Computed values

compound; space group; case; theory; remark; result; measured
trigonal Li3MoIr3; P3m1; no spin; DFT (r2SCAN); -; "density 11.34 g/cm³; cohesive energy 4.71 eV/atom; states at Fermi level 0.68 per eV per atom"; -
tetragonal KHgF3; P4/mmm; -; DFT (r2SCAN); -; "density 5.93 g/cm³; cohesive energy 2.96 eV/atom"; -
monoclinic Li2BaMg2Te4; P2/m; -; HSEsol; -; "calculated least direct gap 2.72 eV; density 3.92 g/cm³; energy above competing phases 59 meV/atom"; -
EuB2O3F2; P63cm; -; DFT (r2SCAN); the magnetic order is undecided; net magnetic moment 0.88 μB/atom; -
orthorhombic TaWCN; Pmm2; -; DFT (r2SCAN); -; formation energy -0.73 eV/atom; -
monoclinic LiInPb2; P2/m; -; DFT (r2SCAN); -; formation energy -0.13 eV/atom; -
trigonal Rb3NiPd2F9; P-3m1; -; r2SCAN+U; -; net magnetic moment 0.00 μB/atom; -
Mn2F7; P-1; -; r2SCAN+U; -; formation energy -2.54 eV/atom; -
monoclinic TiVF6; P21/c; -; r2SCAN+U; -; formation energy -3.45 eV/atom; -
monoclinic SiH2F2·H2O; P21; -; r2SCAN+D4; -; formation energy -1.43 eV/atom; -
orthorhombic K2NaInAs2; Ibam; -; r2SCAN+rVV10; -; calculated band gap 1.18 eV; -
rhombohedral V2CoB6; R-3m; -; DFT (r2SCAN); -; "largest atomic moment 1.66 μB; magnetisation 0.00 T; size of the spin polarisation at Fermi level 0.0 %; lead of parallel spins over the best other order -100.3 meV per magnetic atom"; -
tetragonal Cu2MgSnSe4; I-42m; -; DFT (r2SCAN); -; bulk modulus 59 GPa; -
tetragonal HfCuSiSb; P4/nmm; -; DFT (r2SCAN); -; calculated band gap 0.00 eV; -
monoclinic KRhF4; C2/c; -; DFT (r2SCAN); -; net magnetic moment 0.00 μB/atom; -
trigonal Co; P-3m1; -; DFT (r2SCAN); -; formation energy 0.02 eV/atom; Co (β, fcc, Fm-3m): formation enthalpy 0.11 kcal/mol (298 K, relative to hexagonal α-Co)
trigonal KLuMo2O8; P-3m1; -; hybrid DFT (HSE06); -; calculated band gap 5.56 eV; -
V3B2; P4/mbm; -; DFT (PBE); -; volume 9.9 Å³/atom; volume 10.02 Å³/atom (diffraction)
cubic Cs2CaNiF6; Fm-3m; -; DFT (r2SCAN); the magnetic order is undecided; net magnetic moment 0.00 μB/atom; -
rhombohedral CrF3; R-3c; -; r2SCAN+U; -; "density 3.90 g/cm³; energy above competing phases -209 meV/atom"; density 3.8 g/cm³ (rhombohedral)
tetragonal NaOs2P2; I4/mmm; compare: mixture; LDA against the same mixture; -; energy in LDA above the mixture of its competing phases 38 meV per atom; -
monoclinic Li3BaCd; Cm; -; DFT (r2SCAN); -; "largest atomic moment 0.09 μB; magnetisation 0.02 T"; -
orthorhombic Nb3BeGa; Pmc21; -; DFT (r2SCAN); -; "density 7.65 g/cm³; cohesive energy 5.51 eV/atom; states at Fermi level 0.483 per eV per atom"; -
ScHO; F-43m; -; diffusion Monte Carlo on cohesion (with LDA's fixed nodes, against r2SCAN+rVV10); -; "correction by diffusion Monte Carlo to the cohesive energy -0.20 eV per atom; lowering of the cohesive energy by diffusion Monte Carlo 0.20 eV per atom"; -